Computed values

1. In2Ba3O6 (I4/mmm), -2.4% isotropic strain within the (001) plane: SCAN0 (remark: doubtful) reflectivity R(λ = 589 nm) 9.908 %, real refractive index (589 nm) 1.919
2. Cu3Pt2 (I4/mmm): BEEF-vdW D(E) averaged from about 0.2 eV below to about 0.2 eV above EF 0.499 states/eV per atom
3. Pd2Co3Pt2Ni (I-4m2), -0.75% biaxial strain in the (100) plane: PBEsol mean atomic volume 12.7 Å³/atom
4. silver orthophosphate (P-43m): AM05 mean atomic volume 14.3 Å³/atom; vs experiment: Ag3PO4 (P-43n): volume 13.68 Å³/atom (diffraction)
5. AlMg2Si2 (Immm): MACE-MPA-0 (machine-learned potential) mean atomic volume 18.5 Å³/atom
6. C2H6Cl5SeTa (Cmc21), -2% biaxial strain in the (001) plane: HSE06+D3 (remark: doubtful) average electron effective mass 4.78 m_0
7. Au5Cr (C2/m), uniaxially strained by -1% along [001]: PBEsol a-axis lattice constant 4.985 Å, lattice parameter b 8.569 Å, c lattice constant 4.912 Å, crystallographic density Dx 17.34 g/cm^3, average nearest-neighbour interatomic distance 2.823 Å, shortest Au–X distance (X in the first shell) 2.789 Å
8. SnNiAg2 (P4/nmm): BEEF-vdW (remark: without LO-TO splitting) maximum zone-center phonon frequency (no LO-TO splitting) 183 cm-1
9. Ni4TiZrHfAs3P (Pm), -1% isotropic strain within the (001) plane: r2SCAN energy relative to the unstrained structure 2.638 meV/atom, average in-plane stress (tensile positive) -2.705 GPa
10. Sr4Sb2O (I4mm): PBEsol Debye characteristic temperature from elastic data 251.4 K
11. In3Pt4Y2 (P-3m1): r2SCAN E_f -0.88 eV per atom
12. rock salt gallium(III) nitride (Fm-3m), -0.75% isotropic strain within the (110) plane: LDA energy relative to the unstrained structure 2.029 meV/atom, average in-plane stress (tensile positive) -4.405 GPa
13. NaNCO (Cmcm), at 8 GPa: rev-vdW-DF2 (remark: doubtful) average electron effective mass 1.19 m_0
14. AgAlGeS4 (C2): r2SCAN E_f -0.65 eV per atom
15. Ti2CoRuSi2 (R3m): MN15-L D(E) averaged from about 0.2 eV below to about 0.2 eV above EF 0.594 states/eV per atom
16. NiAg7 (C2/m): SevenNet-0 (machine-learned potential) frequency of the lowest Γ-point optical mode (negative values denote imaginary frequencies) 44.97 cm-1
17. Ru2As2TeSe (P-1), external pressure of 4 GPa: PET-MAD-S 1.6 (machine-learned potential) mean atomic volume 18.4 Å³/atom
18. body-centered tetragonal indium: WC D(E) averaged from about 0.2 eV below to about 0.2 eV above EF 0.437 states/eV per atom, Fermi-surface average of vF 15.24 10⁵ m/s
19. TiW2Mo4Al (R3m), R3m order with 75% unlike pairs: r2SCAN mean atomic volume 15.6 Å³/atom
20. AlZnTi (P6_3/mmc): PBEsol mean atomic volume 15.1 Å³/atom
21. Re2Ba6N6O (R-3), +0.8% isotropic strain within the (0001) plane: r2SCAN D(E) averaged from about 0.4 eV below to about 0.4 eV above EF 0.486 states/eV per atom, DOS spin polarization near EF -11.62 %, max. atomic spin moment ms 0.033 Bohr magnetons
22. Ba5SrTi4O14 (Amm2), -0.5% uniaxial strain along [001]: r2SCAN longest Sr bond length in the first coordination shell 2.833 Å, mean transverse normal strain 0.125 %
23. PbCd2S3 (P3m1), on the lattice of PbCd2Se3: PBEsol+D3 calculated Eg 0.91 eV
24. FePSe (P2_1/c), uniaxially strained by -0.75% along [001]: r2SCAN mean atomic volume 14.3 Å³/atom